DFT results

compound & symmetry & theory & remark & E$_{form}$ [eV per atom] & observed \\
\hline
TiP & Fm-3m & PBEsol & - & -1.2 & TiP (P63/mmc): formation enthalpy = -282.8 kJ/mol (298 K) \\
trigonal PbSiC$_2$ & P3m1 & PBE & - & 0.9 & - \\
orthorhombic Mg$_7$PbSe$_6$Te$_2$ & Amm2 & PET-OMat-S (machine-learned potential) & - & -1.0 & - \\
tetragonal zinc tantalate & P4$_2$/mnm & PBEsol & doubtful: it includes the strain energy of another functional's geometry & -2.7 & - \\
orthorhombic Hf$_4$CN$_3$ & Cmmm & LDA & - & -2.0 & - \\
monoclinic Sn$_3$GeO$_4$ & Cm & rev-vdW-DF2 & - & -1.3 & - \\
orthorhombic VFe$_7$B$_4$ & Cmm2 & vdW-DF-cx & doubtful: it includes the strain energy of another functional's geometry & -0.4 & - \\
orthorhombic Sr$_3$Fe$_4$Ni$_2$Ge$_6$ & Immm & PBE & - & -0.4 & - \\
orthorhombic CsScHf$_2$O$_6$ & Amm2 & MACE-MPA-0+D3(BJ) (machine-learned potential) & - & -3.3 & - \\
tetragonal Co$_6$PtNi & P4/mmm & PBE+rVV10L & - & 0.0 & - \\
hexagonal LuLaIr$_6$B$_4$ & P6/mmm & PBEsol & - & -0.6 & - \\
orthorhombic Mo$_2$Ni$_6$P$_3$ & Pmmn & PBE & - & -0.5 & - \\
SnGeCS & R3m & PBEsol & - & 0.6 & - \\
Mg2Pt & P6222 & r²SCAN+rVV10 & doubtful: it includes the strain energy of another functional's geometry & -0.7 & Mg2Pt (I4/mcm): formation enthalpy = -196 kJ/mol (at 298 K, by solution calorimetry) \\
trigonal ScGe$_2$SbSe$_5$ & P3m1 & rVV10 & - & -0.6 & - \\
MoSTe & R3m & PET-OMAD-S (machine-learned potential) & doubtful: it includes the strain energy of another functional's geometry & -0.6 & - \\